First-principles data

Crystal	Symmetry	Case	Functional	Compression modulus [GPa]	observed
trigonal Bi2Mg2Ca	#164	at 2 GPa	PBEsol	46	Bi2Mg2Ca (P-3m1) at ambient pressure: bulk modulus = 36 GPa (resonant ultrasound spectroscopy)